Computed values

TaW2Mo2C5 [P3m1, #156], at 3 GPa by GGA-PBE => electronic density of states near the Fermi level (within about 0.2 eV) 0.283 states/eV per atom
rock-salt HfC [Fm-3m], +1.12% shear strain between [001] and [110] by r²SCAN => electronic density of states near the Fermi level (within about 0.2 eV) 0.121 states/eV per atom, strain-induced change in total energy 0.941 meV/atom, τ 2.155 GPa
SbB3N4 [Pmm2, #25], constrained to the AlB3N4 lattice by rev-vdW-DF2 => electronic density of states near the Fermi level (within about 0.2 eV) 0.350 states/eV per atom
Bi2ScIn3Sb2Te12, sheet, +1.5% in-plane biaxial strain by GGA-PBE (remark: doubtful) => E_vac − E_VBM 5.24 eV
YGaO3 [C2/m, #12] by SevenNet-l3i5 (machine-learned potential) => volume 13.0 Å³/atom
MgSO4 [Cmcm], +1.6% uniaxial strain along [010] by PET-OMat-S (machine-learned potential) => volume 11.7 Å³/atom; vs expt.: unstrained MgSO4 (Cmcm): volume = 10.96 Å³/atom (4 K, diffraction)
Hf4TiN5 [I4/mmm, #139] by r²SCAN => volume 11.2 Å³/atom
Na2GaAlO4 [C2/m] by GGA-PBEsol (remark: without LO-TO splitting) => top zone-centre optical mode 583 cm⁻¹